We ran DFT (PBEsol) on NiO (nickelous oxide) in I4/m and found that its volume per atom is 10.3 Å³/atom. Experimentally, NiO (Fm-3m) has a volume of 9.11 Å³/atom (diffraction).
We ran vdW-DF-cx on SrMgAl4 in P6/mmm and found that its electronic DOS in a window of about ±0.2 eV centered on the Fermi energy is 0.490 states/eV per atom.
We ran hybrid DFT (HSE06) on La2CoPtC in P4/mmm and found that its electronic DOS in a window of about ±0.2 eV centered on the Fermi energy is 0.396 states/eV per atom, its Hill-averaged shear modulus G_H is 37.62 GPa, its Young's modulus (Voigt–Reuss–Hill average) is 101.3 GPa, its elastic modulus C11 is 189.8 GPa, its elastic modulus C12 is 71.36 GPa and its elastic modulus C13 is 40.78 GPa.
When Nb2MoSe4Te2 in P3m1 is calculated with DFT (LDA), the electronic DOS in a window of about ±0.2 eV centered on the Fermi energy is 0.813 states/eV per atom.